{"compound": "NiPdCoMn", "space_group": "#25", "system": "+1% biaxial strain in the (010) plane", "method": "SevenNet-l3i5 (machine-learned potential)", "remark": "doubtful: it relaxed to a cell whose proportions differ from the given one's by over 8%", "volume [Å³/atom]": 12.3}
{"compound": "TaO2", "space_group": "Pa-3", "experiment": "TaO2 (I41/a): volume = 11.31 Å³/atom (diffraction)", "method": "SevenNet-0 (machine-learned potential)", "volume [Å³/atom]": 11.2}
{"compound": "MoW₂S₉", "space_group": "#65", "system": "at 4.5 GPa", "method": "GGA-PBE", "volume [Å³/atom]": 26.4}
{"compound": "Ni3Sb2PBr", "space_group": "C2", "system": "+2.25% uniaxial strain along [100]", "method": "GGA-PBEsol", "volume [Å³/atom]": 17.3}
{"compound": "CsCdF2I", "space_group": "Pmmm", "system": "+0.5% biaxial strain in the (001) plane", "method": "PBE+D3(BJ)", "volume [Å³/atom]": 27.5}
{"compound": "NbReB", "space_group": "Fmmm", "system": "+3% uniaxial strain along [001]", "method": "GGA-PBE", "volume [Å³/atom]": 12.7}
{"compound": "hexagonal MoP", "experiment": "volume = 14.35 Å³/atom (diffraction)", "method": "r²SCAN", "volume [Å³/atom]": 14.5}
{"compound": "CSi₅", "space_group": "#119", "method": "PET-OMat-S (machine-learned potential)", "volume [Å³/atom]": 16.7}
{"compound": "NiAs-type CrSb", "space_group": "#194", "system": "at 7.5 GPa", "experiment": "CrSb (P63/mmc) at ambient pressure: volume = 19.88 Å³/atom (diffraction)", "method": "LDA", "volume [Å³/atom]": 17.4}
{"compound": "GaAlInYO₆", "space_group": "#146", "system": "-0.5% biaxial strain in the (0001) plane", "method": "PET-OMat-S (machine-learned potential)", "volume [Å³/atom]": 11.0}
{"compound": "Ga₂La₃Lu₃O₁₀", "space_group": "#42", "method": "MACE-MPA-0 (machine-learned potential)", "volume [Å³/atom]": 14.2}
{"compound": "Ge₄TeSe₃", "space_group": "#160", "system": "at 2 GPa", "method": "MS2", "volume [Å³/atom]": 22.3}
{"compound": "MgI₂", "space_group": "#123", "experiment": "MgI2 (P-3m1): volume = 34.18 Å³/atom (150 K, diffraction)", "method": "LDA", "volume [Å³/atom]": 48.6}
{"compound": "CuSe", "space_group": "#129", "experiment": "CuSe (P63/mmc): volume = 19.31 Å³/atom (diffraction)", "method": "r2SCAN+rVV10", "volume [Å³/atom]": 18.9}
{"compound": "Sn₃TiO₈", "space_group": "#71", "method": "r²SCAN", "volume [Å³/atom]": 11.7}
{"compound": "18R-ZnS", "space_group": "R3m", "system": "+0.5% uniaxial strain along [0001]", "experiment": "unstrained ZnS (8-layer polytype, P63mc): volume = 19.71 Å³/atom (diffraction)", "method": "GGA-PBEsol", "volume [Å³/atom]": 19.3}
{"compound": "Al₆Ni₂WTi₃", "space_group": "#10", "method": "GGA-PBEsol", "volume [Å³/atom]": 14.4}
{"compound": "AlGa₂P₃", "space_group": "#186", "method": "PET-MAD-S 1.6+D3(BJ) (machine-learned potential)", "volume [Å³/atom]": 20.1}
{"compound": "W₄S₇Se", "space_group": "#156", "system": "+1.6% biaxial strain in the (0001) plane", "method": "PBE+D3(BJ)", "volume [Å³/atom]": 18.2}
{"compound": "Te", "space_group": "#12", "experiment": "Te (P3121): volume = 33.99 Å³/atom (diffraction)", "method": "GGA-PBEsol", "volume [Å³/atom]": 31.2}
{"compound": "ScLaO₃", "space_group": "#167", "system": "at 6 GPa", "experiment": "ScLaO3 (Pnma) at ambient pressure: volume = 13.31 Å³/atom (diffraction)", "method": "PET-MAD-S 1.6 (machine-learned potential)", "volume [Å³/atom]": 12.7}
{"compound": "Cu₂Pt", "space_group": "#12", "system": "+1% biaxial strain in the (001) plane", "method": "GGA-PBE", "volume [Å³/atom]": 13.5}
{"compound": "Cu₂AsF", "space_group": "#115", "method": "vdW-DF-cx", "volume [Å³/atom]": 15.0}
{"compound": "Sr2FeO3F", "space_group": "P4/nmm", "system": "spins alternating (001) planes", "experiment": "Sr2FeO3F (P4/nmm): volume = 13.95 Å³/atom (diffraction)", "method": "GGA-PBEsol", "volume [Å³/atom]": 13.6}